Calculated properties

Crystal	Symmetry	measured	Functional	Result
TlIClF	P2_1/m	-	DFT-r2SCAN	high-frequency dielectric constant 4.17
NaTbSi2O6	P-1	-	DFT-r2SCAN	high-frequency dielectric constant 2.59; frequency of the lowest-lying optical mode 42 1/cm; highest optical phonon frequency for q → 0 including the nonanalytic term 1137 1/cm; spectral width with ε′ < 0 between 770 and 1250 cm⁻¹ 40 1/cm
CdSn4Te5	P3m1	-	DFT-r2SCAN	high-frequency dielectric constant 23.41
BaAl2O(BO3)2	R32	electronic permittivity = 2.46 (in the basal plane, square of the refractive index at the longest measured wavelength)	DFT-PBEsol	high-frequency dielectric constant 2.54; lowest optical phonon frequency at Γ 37 1/cm; highest optical phonon frequency for q → 0 including the nonanalytic term 1384 1/cm; polar coupling factor 1/ε(∞) − 1/ε(0) 0.228
Pb(HCO2)2 (lead(II) formate)	Imm2	-	DFT-r2SCAN	high-frequency dielectric constant 3.23; lowest optical phonon frequency at Γ -42 1/cm; highest optical phonon frequency for q → 0 including the nonanalytic term 2978 1/cm
Mo2O6·H2O	Cmc2_1	-	DFT-r2SCAN	high-frequency dielectric constant 4.54
LiSbS2	R-3	-	DFT-r2SCAN	high-frequency dielectric constant 7.23; lowest optical phonon frequency at Γ 46 1/cm; highest optical phonon frequency for q → 0 including the nonanalytic term 369 1/cm; average frequency of the IR-active modes 126 1/cm
ordered W0.5Mo0.5O3	Pc	-	DFT-r2SCAN	high-frequency dielectric constant 5.50